First-principles data

Q: What does HSE06 give for the (11-20) surface of ZnGa4As4S [R3m] (6.0 Å film)?
A: The calculated band gap is 1.07 eV.

Task: estimate the PBEsol result for the (010) surface of Y6C2N [C2/m] (3.5 Å film).
Answer: calculated band gap 0.00 eV

Q: What does HSE06 give for K₃F₂Br (100) [Immm, no. 71] (4.3 Å film)?
A: The calculated band gap is 5.16 eV.

Task: estimate the HSE06 result for RbAgHgSe₂ (010) [C2/m, no. 12] (6.6 Å film).
Answer: calculated band gap 1.92 eV

Q: What does r2SCAN give for magnesium boron nitride (Mg₃BN₃) [P6₃/m, no. 176]?
A: The calculated band gap is 2.62 eV.

Q: What does PBEsol give for a (101) film of BaMgAu (about 12 Å thick (on the ordered crystal's own axes), with Si for the outermost Au)?
A: The calculated band gap is 0.00 eV.

Task: estimate the HSE03 result for Pu₂Pt₂In [P4/mbm, no. 127] (remark: not the ground state).
Answer: calculated band gap 0.00 eV

Task: estimate the TASK result for Ga₂AlP₃ (010) [Cc, no. 9] (11.6 Å film).
Answer: calculated band gap 1.99 eV

Q: What does PBEsol give for the (010) surface of CoTiRhSe4 [Cm] (3.5 Å film) (remark: doubtful: the gap is so narrow that the bands may be crossed or inverted)?
A: The calculated band gap is 0.08 eV.

Task: estimate the TASK result for Nb2CoIr [Pmn21].
Answer: calculated band gap 0.00 eV

Task: estimate the PBEsol result for FeAlGe (001) [P4/nmm, no. 129] (21.9 Å film).
Answer: calculated band gap 0.00 eV

Q: What does GW (G0W0 from r2SCAN) give for the (100) surface of GeO2 [Pnma] (9.7 Å film)?
A: The calculated band gap is 5.86 eV.
In experiments on bulk GeO2 (rutile, P42/mnm), the band gap is 4.68 eV.

Q: What does WC give for BaLa2O2 [I4/mmm] (remark: doubtful: it relaxed to a cell whose proportions differ from the given one's by over 8%)?
A: The calculated band gap is 0.00 eV.

Task: estimate the HSE12 result for ordered Al₀.₅Ga₁.₅SeSTe [P1, no. 1].
Answer: calculated band gap 3.03 eV

Q: What does PBEsol give for the (100) surface of SrAuCuGe2 [I-4m2] (6.5 Å film)?
A: The calculated band gap is 0.00 eV.

Task: estimate the r2SCAN+D3(BJ)-ATM+SOC result for K₃BAs₂ [C2/c, no. 15].
Answer: calculated band gap 1.74 eV

Q: What does PBEsol give for Al12CoNi2 [C2/m]?
A: The calculated band gap is 0.00 eV.

Q: What does HSEsol give for Pt₂Pd₈Bi [C2/m, no. 12]?
A: The calculated band gap is 0.00 eV.

Q: What does HSE06 give for Zr₂NiSi₂ (010) [C2/m, no. 12] (5.8 Å film)?
A: The calculated band gap is 0.00 eV.

Task: estimate the r2SCAN+D3(BJ) result for a sheet of Sb₆SSe₃Te₅ [Cm, no. 8] (1 layer).
Answer: calculated band gap 0.88 eV

Task: estimate the HISS result for a sheet of ScSb₅Se₆Te₃ [Cm, no. 8] (1 layer).
Answer: calculated band gap 1.44 eV

Task: estimate the HSE06 result for the (100) surface of In4GaTe4Se [Imm2] (8.5 Å film).
Answer: calculated band gap 0.00 eV

Task: estimate the PBEsol+DMFT result for the (001) surface of ScCr2Te4 [C2/m] (12.2 Å film).
Answer: calculated band gap 0.00 eV

Task: estimate the LDA result for the (100) surface of IrRhGe4 [I41/amd] (8.3 Å film).
Answer: calculated band gap 0.00 eV

Task: estimate the r2SCAN+D3(BJ) result for a sheet of gamma′-gallium selenide (3 layers).
Answer: calculated band gap 1.68 eV
In the lab, GaSe (trilayer, P-6m2) shows a band gap of 2.3 eV (few layers, film, 3 layers, scanning tunnelling spectroscopy).

Q: What does evGW0@r2SCAN give for Ge2Bi2Se5 [P-3m1]?
A: The calculated band gap is 0.62 eV.

Task: estimate the HSE06 result for TaCo₂Ni [R-3m, no. 166].
Answer: calculated band gap 0.00 eV

Q: What does r2SCAN+rVV10 give for MgCoGe (100) [P4/nmm, no. 129] (9.6 Å film)?
A: The calculated band gap is 0.00 eV.

Task: estimate the HSE06 result for a (11-20) film of VTlF₂ (about 10 Å thick (on the ordered crystal's own axes), with In for the outermost Tl).
Answer: calculated band gap 0.00 eV

Q: What does r2SCAN+SOC give for Ra₂Sn (110) [Fm-3m, no. 225] (9.0 Å film)?
A: The calculated band gap is 0.00 eV.

Task: estimate the rVV10 result for a sheet of ScTaO4 [P2/m] (3 layers).
Answer: calculated band gap 3.32 eV

Q: What does LDA give for a (110) film of Sc₂HfCu (about 9 Å thick (on the ordered crystal's own axes))?
A: The calculated band gap is 0.00 eV.